Calculated properties

| crystal | symmetry | system | method | result | experiment |
|---|---|---|---|---|---|
| ZrS2 | No. 29 | uniaxial strain ∥ [100]: +1.5%, transverse dimensions constant | PBEsol | mean distance to the nearest neighbour 2.527 Å; shortest distance from Zr to its first shell of neighbours 2.486 Å; longest distance from Zr to its first shell of neighbours 2.680 Å | - |
| Sn3TiS4Se4 | No. 156 | - | PET-MAD-S 1.6+D3(BJ) (machine-learned potential) | lowest optical phonon at the zone centre (negative if imaginary) 17.38 cm⁻¹ | - |
| SrPbSe2 | R-3m | - | PBE | hole mass (harmonic mean over directions) 0.359 m_e | - |
| palmierite-type Ba3Nb2O8 | - | - | MACE-MPA-0 (machine-learned potential) | volume 18.4 Å³ per atom | volume = 17.29 Å³/atom (diffraction) |
| Sn6Ge3Si | R3m | -0.8% biaxial strain in the (0001) plane | PBE | strain normal to the (0001) plane 0.459 % | - |
| Ru5Ir | No. 187 | - | TPSS | density of states within about 0.2 eV of the Fermi level 0.812 states/eV per atom | - |
| ZnSnO3 | No. 12 | +2% [010] uniaxial strain | PET-OMat-S (machine-learned potential) | volume 12.9 Å³ per atom | - |
| BaHfFe2Si2 | No. 99 | - | PBE | volume 20.5 Å³ per atom | - |